| Crystal | Space group | Functional | Remark | Enthalpy of formation [eV per atom] | experiment |
|---|---|---|---|---|---|
| tetragonal GeSi6C7 | #119 | rev-vdW-DF2 | doubtful: it includes the strain energy of another functional's geometry | -0.19 | - |
| orthorhombic Ti3N | #65 | optPBE-vdW | - | -1.02 | - |
| tetragonal magnesium molybdate | #141 | r²SCAN+rVV10 | - | -2.43 | MgMoO4 (C2/m): formation enthalpy -1400 kJ/mol (298 K, Kubaschewski's thermochemical tables) |
| orthorhombic SrIrRh | #74 | MS-B86bl | - | -0.14 | - |
| orthorhombic MgCd4S5 | #44 | r2SCAN meta-GGA | - | -0.99 | - |
| HfRuIrAl | F-43m | mBEEF | - | -1.10 | - |
| orthorhombic Cd4SSe2Te | #25 | optB86b-vdW | doubtful: it includes the strain energy of another functional's geometry | -0.53 | - |
| tetragonal InCuAsO4 | #82 | GGA-PBEsol | - | -0.96 | - |
| cubic LiYAuGa | #216 | WC | - | -0.61 | - |
| rhombohedral MgGeS2 | #166 | r²SCAN-L | - | -0.85 | - |
| Rb2BaPtO4 | I-4m2 | GGA-PBEsol | - | -1.44 | - |
| NbW3Si8 | Pmmm | AM05 | - | -0.54 | - |